First-principles data

| crystal | symmetry | case | theory | remark | calculated band-gap energy [eV] | experimental value |
|---|---|---|---|---|---|---|
| orthorhombic Al1 As2 B3 N2 | Pmm2 | under an applied pressure of 2 GPa | r2SCAN meta-GGA | - | 0.61 | - |
| orthorhombic Co1 Ir1 Si2 | Pmn2₁ | at the lattice parameters of IrPtSi₂ | r2SCAN+rVV10 | - | 0.00 | - |
| K2TaSbO6 | P4/mmm | +1% uniaxial strain along [110] | DFT (PBEsol) | - | 0.56 | - |
| beta-Si₃N₄ | P6₃/m | +0.5% equibiaxial strain in (0001) | HSE06@PBE | - | 5.87 | unstrained Si3N4 (amorphous): band gap = 5.0 eV (stoichiometric) |
| rhombohedral Li8 O6 W1 | R3̄ | under biaxial strain of +3% in the (0001) plane, other dimensions fixed | r2SCAN meta-GGA | - | 0.00 | - |
| tetragonal O6 Pb2 Ti1 Zr1 | P4/mmm | - | DFT (PBE) | - | 2.27 | - |
| trigonal Se6 Sn2 V1 | P3̄m1 | - | DFT-LDA | - | 0.00 | - |
| Bi2 Sn1 Te4 | - | freestanding sheet | HSE06@PBE | - | 0.91 | - |
| KYTi2O6 | Cm | on the lattice of KLaTi2O6 | DFT (PBE) | - | 2.23 | - |
| cubic Ba1 Br1 I1 | F4̄3m | under an applied pressure of 4 GPa | GW (G0W0@PBEsol) | - | 5.75 | Ba1 Br1 I1 (Pnma) at ambient pressure: band gap = 5.58 eV (measured exciton peak) |
| rhombohedral Co2 Ir1 Rh1 | R3̄m | - | RPBE | - | 0.00 | - |
| tetragonal Ag1 H1 S1 Sr1 | P4/nmm | - | HSE06@PBE | - | 2.36 | - |
| beta-GaSe | - | - | TASK | - | 2.03 | band gap = 2.0 eV |
| WMoO6 | - | sheet, -1.2% uniaxial strain along a shortest lattice vector | HSE06@PBE | - | 2.99 | - |
| ScAlN2 | Pmn21 | Pm order with 50% unlike pairs | HSE06 hybrid DFT | - | 3.64 | - |
| cubic perovskite LaCoO₃ | - | under an applied pressure of 3 GPa | r2SCAN meta-GGA | doubtful: so small a gap may close between the k-points | 0.05 | LaCoO3 (R-3c) at ambient pressure: band gap = 0.3 eV |
| alpha-PbO2-type SnO₂ | Pbcn | under an applied pressure of 6 GPa | B3LYP | - | 3.71 | SnO2 (Pbcn): band gap = 3.74 eV (film, optical transmission) |
| trigonal S3 Se1 Zr2 | P3m1 | - | DFT-LDA | - | 0.29 | - |
| rhombohedral As1 Ga1 In1 Sb1 | R3m | +4.5% axial strain along [0001] at fixed cross-section | revTPSS | - | 0.00 | - |
| monoclinic Ge5 Si3 | Cm | - | HSE06@PBE | - | 1.03 | - |
| orthorhombic Ag1 Cu1 S1 | Cmcm | -2.4% equibiaxial strain in (010) | HSE06 hybrid DFT | doubtful: the step to a band edge, which was taken from another method's bands, may not hold here | 0.78 | unstrained Ag1 Cu1 S1 (room-temperature orthorhombic (beta), Cmc21): band gap = 1.25 eV (powder, 300 K, diffuse reflectance) |
| tetragonal BaTiO3 | P4mm | - | HSE06 hybrid DFT | - | 3.26 | band gap = 3.2 eV (tetragonal) |
| monoclinic Cl2 Nb1 P2 Sc1 | Pm | - | HSE06 hybrid DFT | - | 0.00 | - |
| orthorhombic Cr2 F8 Li1 Na1 | Immm | - | DFT (PBE) | - | 1.47 | - |
| scheelite CaWO₄ | - | -3% equibiaxial strain in (001) | HSE06@PBE | - | 5.85 | - |
| monoclinic Mo3 S7 Ta1 Te1 | Cm | -1.5% equibiaxial strain in (100) | vdW-DF-cx | - | 0.00 | - |
| hexagonal La₂O₃ | P3̄m1 | uniaxial strain ε = +2% along [0001] | DFT-LDA | - | 3.79 | unstrained La2O3 (hexagonal, P-3m1): band gap = 5.8 eV |
| orthorhombic Br3 Cs2 I3 Sn2 | Pmmm | -0.75% equibiaxial strain in (001) | HSE06@PBE | - | 0.81 | unstrained Br3 Cs2 I3 Sn2 (alloy, Pm-3m): band gap = 1.56 eV (diffuse reflectance) |
| Al3As2Sb | P3m1 | -0.75% uniaxial strain along [0001] | HSE06@PBE | - | 1.37 | - |
| hexagonal Mo1 P1 | P6₃/mmc | under an applied pressure of 10 GPa | r2SCAN meta-GGA | - | 0.00 | Mo1 P1 (P-6m2) at ambient pressure: band gap = 0 eV (a metal, no gap) |
| Li2O | Fm-3m | -1.6% biaxial strain in the (111) plane | GW (G0W0@PBE) | - | 7.33 | unstrained Li2O (Fm-3m): band gap = 8.0 eV (single crystal) |
| Bi2 Ge1 S2 Te2 | - | freestanding sheet | rSCAN | - | 0.24 | - |